DFT results

| Crystal | Space group | observed | Functional | Cell volume per atom [Å³/atom] |
|---|---|---|---|---|
| Sr4V4O11 (strontium vanadium oxide) | Pm | - | r2SCAN+U | 12.4 |
| Ag1 K1 O12 Te2 V2 | P-3 | - | r2SCAN+U | 13.7 |
| Ge1 Sb2 | P-3m1 | - | r2SCAN+rVV10 | 25.3 |
| Al1 As1 Mg1 Se1 | R3m | - | hybrid DFT (HSE06) | 24.5 |
| Au1 F3 O9 S3 | P21/c | volume = 15.06 Å³/atom (diffraction) | HSE06+D3 | 14.8 |
| LaRhAs (lanthanum rhodium arsenide) | I41md | volume = 21.84 Å³/atom (diffraction) | DFT (r2SCAN) | 22.0 |
| H1 Si1 Y1 | Cmcm | - | vdW-DF-cx | 14.6 |
| Cs2Tl2PdSn2Te9 | P42/mcm | - | r2SCAN+rVV10 | 35.2 |